DFT results

AM05 gives orthorhombic KAuS (#63) (-2.4% uniaxial strain along [001], other dimensions held) an orientationally averaged effective hole mass (harmonic average) of 0.863 mₑ.

hybrid DFT (HSE06) predicts that wurtzite InP (P63mc) has a theoretical minimum direct band gap of 1.276 eV. Measurements on InP (P63mc) find a band gap of 1.42 eV (nanostructure, 300 K, photoluminescence).